{"formula": "tetragonal SrTiO3", "sg": "I4/mcm", "case": "(100) surface, 5.5 Å film", "xc": "DFT (PBE)", "electron affinity [eV]": 2.31, "expt.": "SrTiO3 (perovskite, Pm-3m): electron affinity 4.1 eV"}
{"formula": "Pb3S2Se", "sg": "P2/m", "xc": "DFT (PBEsol)", "lattice constant a [Å]": 7.312, "lattice constant b [Å]": 4.222, "lattice constant c [Å]": 10.34}
{"formula": "Ti₂Te₂P", "sg": "R-3m, No. 166", "case": "two-dimensional (2D) nanosheet, 1L nanosheet", "xc": "rev-vdW-DF2", "work function [eV]": 5.12}
{"formula": "hexagonal Na3Sb", "sg": "P63/mmc", "case": "Bi substituting for Sb, 1 in 6", "xc": "r2SCAN meta-GGA", "lattice constant a [Å]": 5.343, "lattice constant c [Å]": 9.505, "mean distance from the doped site to its 11 nearest neighbours [Å]": 3.330, "change in volume per atom [%]": 0.595}
{"formula": "SnSi₃O₈", "sg": "C2, No. 5", "xc": "RPBE", "volume [Å³/atom]": 15.6}
{"formula": "TiHfGe₂ (010) surface", "sg": "Amm2, No. 38", "case": "d_slab = 7.5 Å", "xc": "DFT (PBEsol)", "remark": "doubtful: it includes the strain energy of another functional's geometry", "surface energy [J/m2]": 1.80}
{"formula": "AlGa₃As₄", "sg": "P3m1, No. 156", "case": "neutral arsenic vacancy defect (site 4 of 4), 32-atom simulation cell", "xc": "r2SCAN meta-GGA", "mean outward shift of the defect site's first shell of neighbours [Å]": -0.117, "largest shift of a host atom [Å]": 0.315}
{"formula": "Pb₃SiGe₄", "sg": "P-43m, No. 215", "xc": "DFT (PBEsol)", "volume [Å³/atom]": 28.5}
{"formula": "chalcopyrite SnZnSb₂ (110) surface", "case": "d_slab = 8.9 Å", "xc": "MACE-MPA-0 (machine-learned potential)", "surface energy [J/m2]": 0.37}
{"formula": "t-HfO₂ (100) surface", "case": "d_slab = 10.7 Å", "xc": "rSCAN", "electron affinity [eV]": 1.76, "expt.": "HfO2 (phase not stated): electron affinity 2.5 eV"}
{"formula": "BiSbTe₃", "sg": "R3m, No. 160", "case": "two-dimensional (2D) nanosheet, 3-layer", "xc": "r²SCAN+rVV10", "remark": "doubtful", "ionization potential [eV]": 5.08}
{"formula": "CdZnSi₂O₆", "sg": "Cm, No. 8", "xc": "mBJ", "electron effective mass [m_e]": 0.41}
{"formula": "K₂SeS₂", "sg": "Cmc2₁, No. 36", "xc": "DFT (PBEsol)", "remark": "doubtful", "static dielectric constant": 9.5}
{"formula": "Mg₃SSeTe", "sg": "Imm2, No. 44", "xc": "r²SCANh", "calculated widest gap near the Fermi level [eV]": 3.028, "calculated gap between filled and empty levels [eV]": 3.028}
{"formula": "Ta₂W₂S₃TeSe₄", "sg": "P3m1, No. 156", "xc": "r2SCAN meta-GGA", "remark": "doubtful: it includes the strain energy of another functional's geometry", "energy of mixing from W2Ta2S3Se5 and W2Ta2S3Te5 in the P3m1 structure [meV/atom]": 10.75}
{"formula": "InGaSe2", "sg": "P-3m1", "xc": "r²SCAN+D3(BJ)", "formation energy [eV/atom]": -0.64}
{"formula": "Si₂GeSn (11-20) surface", "sg": "P3m1, No. 156", "case": "slab thickness 8.1 Å, H-passivated", "xc": "RPBE", "calculated smallest direct gap [eV]": 1.885}
{"formula": "SnGe₄STe₄", "sg": "Cm, No. 8", "case": "neutral germanium vacancy defect (site 1 of 4), relative to the pure elements, supercell of 30 atoms", "xc": "DFT (PBE)", "formation energy [eV]": 0.70}
{"formula": "SrAg2Si2", "sg": "I4/mmm", "case": "(100) surface, 8.6 Å film", "xc": "DFT-LDA", "surface energy [J/m2]": 1.20}
{"formula": "Ge₄Si (100) surface", "sg": "C2/m, No. 12", "case": "slab thickness 11.5 Å, H-passivated", "xc": "rev-vdW-DF2", "ionization potential [eV]": 4.25}
{"formula": "SnGe₄", "sg": "Imm2, No. 44", "case": "arsenic on the germanium site (site 5 of 5), 12.5% As doping", "xc": "DFT (PBE)", "density of states within about 0.4 eV of the Fermi level [states/eV per atom]": 0.214}
{"formula": "Al₂ScYN₄", "sg": "Pmm2, No. 25", "xc": "DFT (PBE)", "density [g/cm³]": 4.624, "mean distance to the nearest neighbour [Å]": 2.115, "lattice constant a [Å]": 3.082, "lattice constant b [Å]": 4.591, "lattice constant c [Å]": 6.190, "mean distance from Al to its 6 nearest neighbours [Å]": 2.156}
{"formula": "Se", "sg": "P3₁21, No. 152", "case": "substitutional antimony dopant, substitution level 1/27", "xc": "SevenNet-0+D3(BJ) (machine-learned potential)", "substitution energy [eV]": -0.13}
{"formula": "Al₃GaN₄ (010) surface", "sg": "Cm, No. 8", "case": "d_slab = 4.7 Å", "xc": "HSE06@PBE", "calculated smallest direct gap [eV]": 2.971, "expt.": "Al0.75Ga0.25N (alloy, wurtzite, P63mc): band gap 5.25 eV (film, 300 K, deep-UV photoluminescence)"}